According to GGA-PBEsol, AlCu₂Ni in P2/m, monoclinic has a unit-cell edge length a of 4.170 angstrom, a b lattice parameter of 2.706 angstrom, a cell parameter along the c axis of 4.295 angstrom, a calculated density of 7.525 g/cm^3, a ⟨d_NN⟩ of 2.486 angstrom and a β (conventional cell) of 104.4 degrees.

According to rev-vdW-DF2, Ge₈SSe₃Te₄ in Pm, monoclinic has a unit-cell edge length a of 8.790 angstrom, a b lattice parameter of 4.054 angstrom, a cell parameter along the c axis of 11.58 angstrom, a calculated density of 5.477 g/cm^3, a ⟨d_NN⟩ of 2.629 angstrom and a β (conventional cell) of 91.16 degrees.

At the rVV10 level, GeO₄Sn in P3̄m1, trigonal (biaxial ε_∥ = -2%, (0001) plane) shows a unit-cell edge length a of 3.051 angstrom, a cell parameter along the c axis of 9.139 angstrom, a calculated density of 5.754 g/cm^3, a ⟨d_NN⟩ of 2.041 angstrom, a distance from tin to the closest atom in its first coordination shell of 2.083 angstrom and a longest Sn bond length in the first coordination shell of 2.083 angstrom.

At the r2SCAN meta-GGA level, berthierite (FeS₄Sb₂) (biaxial ε_∥ = +1.2%, (001) plane) shows a unit-cell edge length a of 11.43 angstrom, a b lattice parameter of 3.687 angstrom, a cell parameter along the c axis of 13.69 angstrom, a calculated density of 4.922 g/cm^3, a ⟨d_NN⟩ of 2.369 angstrom and a distance from iron to the closest atom in its first coordination shell of 2.253 angstrom. In experiments on FeS4Sb2 (Pnma), a = 11.401, b = 3.758, c = 14.148 Å (diffraction, on the paper's own axes). In experiments on unstrained FeS4Sb2 (berthierite, Pnma), the density is 4.6 g/cm³.

According to GGA-PBEsol, HfZr3O8 in P-42m (+1% biaxial strain in the (001) plane) has a unit-cell edge length a of 5.111 angstrom, a cell parameter along the c axis of 5.143 angstrom, a calculated density of 7.170 g/cm^3, a ⟨d_NN⟩ of 2.074 angstrom, a distance from zirconium to the closest atom in its first coordination shell of 2.085 angstrom and a strain perpendicular to the (001) plane of -0.411 %.

At the DFT-LDA level, LaYO₃ (lanthanum yttrium oxide) in Cm, monoclinic shows a unit-cell edge length a of 14.38 angstrom, a b lattice parameter of 3.542 angstrom, a cell parameter along the c axis of 8.800 angstrom, a calculated density of 6.250 g/cm^3, a ⟨d_NN⟩ of 2.256 angstrom and a β (conventional cell) of 101.2 degrees.

At the GGA-PBE level, HgTe₂Zn in R3m, rhombohedral (biaxial ε_∥ = -2%, (0001) plane) shows a unit-cell edge length a of 4.434 angstrom, a cell parameter along the c axis of 22.55 angstrom, a calculated density of 6.763 g/cm^3, a ⟨d_NN⟩ of 2.709 angstrom, a distance from tellurium to the closest atom in its first coordination shell of 2.662 angstrom and a longest Te bond length in the first coordination shell of 2.834 angstrom.

According to PBE+U, CoTi3O7 in R-3 has a unit-cell edge length a of 7.892 angstrom and a cell parameter along the c axis of 14.60 angstrom.

At the GGA-PBE level, GaAl3N4 in Cm shows a unit-cell edge length a of 11.53 angstrom, a b lattice parameter of 3.150 angstrom, a cell parameter along the c axis of 5.453 angstrom, a calculated density of 3.931 g/cm^3, a ⟨d_NN⟩ of 1.909 angstrom and a β (conventional cell) of 118.2 degrees.

According to PBE+D3(BJ), Br₂Cl₂Ta in Cm, monoclinic (at a pressure of 3 GPa) has a unit-cell edge length a of 11.52 angstrom, a b lattice parameter of 6.829 angstrom, a cell parameter along the c axis of 8.154 angstrom, a calculated density of 5.753 g/cm^3 and a ⟨d_NN⟩ of 2.426 angstrom.

According to GGA-PBE, CuO₆SbZr₂ in P4/mmm, tetragonal has a unit-cell edge length a of 4.073 angstrom, a cell parameter along the c axis of 8.342 angstrom, a calculated density of 5.563 g/cm^3 and a ⟨d_NN⟩ of 2.212 angstrom.

At the PBE+D3(BJ) level, Hf₂SSe₂Te in P3m1, trigonal (biaxial ε_∥ = -2.4%, (0001) plane) shows a unit-cell edge length a of 3.621 angstrom, a cell parameter along the c axis of 12.46 angstrom, a calculated density of 7.916 g/cm^3, a ⟨d_NN⟩ of 2.641 angstrom, a distance from tellurium to the closest atom in its first coordination shell of 2.861 angstrom and a longest Te bond length in the first coordination shell of 2.861 angstrom.